Q: What does PET-MAD-S 1.6 (machine-learned potential) give for Ti3Pd5 (P4/mmm) (+1.6% biaxial strain in the (110) plane)?
A: The volume is 16 Å3/atom.

Task: estimate the r2SCAN result for InAl3PSb3 (R3m) (-3% uniaxial strain along [11-20]).
Answer: volume 28 Å3/atom

Q: What does r2SCAN give for half-Heusler TiPtGe (F-43m) (-1.6% biaxial strain in the (001) plane)?
A: The volume is 17 Å3/atom.

Task: estimate the vdW-DF3-opt1 result for FeGa2Si (P63/mmc).
Answer: volume 14 Å3/atom

Q: What does r²SCAN+rVV10 give for Ca2CuNi2 (Immm)?
A: The volume is 18 Å3/atom.

Q: What does HSE06 give for ZnMnP (P4/nmm) (remark: doubtful: it relaxed to a cell whose proportions differ from the given one's by over 8%)?
A: The volume is 16 Å3/atom.

Q: What does PBEsol give for AlBP2 (P3m1) (ε_[11-20] = -1%, uniaxial)?
A: The volume is 16 Å3/atom.

Q: What does r2SCAN give for MgZn3S2Se2 (R3m) (ε_[0001] = +0.5%, uniaxial)?
A: The volume is 22 Å3/atom.

Q: What does r2SCAN give for Al4PAsSb2 (R3m)?
A: The volume is 25 Å3/atom.

Q: What does rev-vdW-DF2 give for SiH4 (I-43m) (remark: doubtful: two programs disagree under rev-vdW-DF2)?
A: The volume is 14 Å3/atom.

Task: estimate the r²SCAN+rVV10 result for Nb4NiRu (P2/m).
Answer: volume 16 Å3/atom

Experimentally, unstrained La4Ti3O12 (R-3) has a volume of 12.33 Å³/atom (diffraction).
Task: estimate the PBEsol result for La4Ti3O12 (R-3) (+2.4% biaxial strain in the (11-20) plane).
Answer: volume 12 Å3/atom

Q: What does HSE06 give for BeHgMnSe3 (Imm2) (remark: not the ground state)?
A: The volume is 24 Å3/atom.

When KCuSe (P63/mmc) is measured, the volume is 24.06 Å³/atom (diffraction).
Task: estimate the HSE06 result for KCuSe (P-6m2).
Answer: volume 25 Å3/atom

Task: estimate the WC result for Sn3C2Si3 (P3m1).
Answer: volume 18 Å3/atom

Task: estimate the r²SCAN+rVV10 result for Cs3TaSe2Po2 (Fmm2).
Answer: volume 45 Å3/atom

Task: estimate the PET-OMAD-S (machine-learned potential) result for Hf4PtPd (P4/mmm) (ε_[001] = -2.4%, uniaxial).
Answer: volume 19 Å3/atom

Q: What does HSE12s give for PtPd2 (P-3m1) (under biaxial strain of +3% in the (0001) plane)?
A: The volume is 15 Å3/atom.

In the lab, SiS2 (I-42d) shows a volume of 21.34 Å³/atom (diffraction).
Q: What does LDA give for tetragonal silicon disulfide (I-42d)?
A: The volume is 21 Å3/atom.

Q: What does r²SCAN+rVV10 give for MoN2 (P63/mmc) (-2.4% uniaxial strain along [11-20])?
A: The volume is 9 Å3/atom.

In the lab, CuAlSe2 (I-42d) shows a volume of 21.54 Å³/atom (diffraction).
Task: estimate the PET-OMAD-S (machine-learned potential) result for CuAu-ordered copper aluminum diselenide.
Answer: volume 21 Å3/atom

Q: What does r²SCAN+rVV10 give for TiNiCuZn (F-43m)?
A: The volume is 13 Å3/atom.

Experimentally, Bi2Pd (I4/mmm) has a volume of 24.46 Å³/atom (diffraction).
Q: What does PBEsol give for beta-Bi2Pd?
A: The volume is 24 Å3/atom.

Q: What does PBEsol give for zinc silicon nitride (R-3m) (ε_[0001] = +1%, uniaxial)?
A: The volume is 9 Å3/atom.

Task: estimate the r²SCAN+SOC result for HfTiZrSn (P4mm).
Answer: volume 21 Å3/atom

Task: estimate the HSE06 result for Zr2AuP (Amm2).
Answer: volume 19 Å3/atom

Q: What does PET-MAD-S 1.6 (machine-learned potential) give for NaAgCdGeSe4 (I-4)?
A: The volume is 27 Å3/atom.

Task: estimate the HSE06 result for Sc3C2 (C2/m).
Answer: volume 17 Å3/atom

Q: What does r2SCAN give for Ba2IrCu (R3m) (under biaxial strain of -0.75% in the (0001) plane)?
A: The volume is 35 Å3/atom.

Task: estimate the PET-OMat-S (machine-learned potential) result for Ti2RuSi2 (Immm) (under biaxial strain of +1.6% in the (001) plane).
Answer: volume 15 Å3/atom

Q: What does PBEsol give for Mg3Pt2In (P4/mmm)?
A: The volume is 18 Å3/atom.

Task: estimate the r²SCAN+rVV10 result for IrNiGeSi (Pmc21).
Answer: volume 14 Å3/atom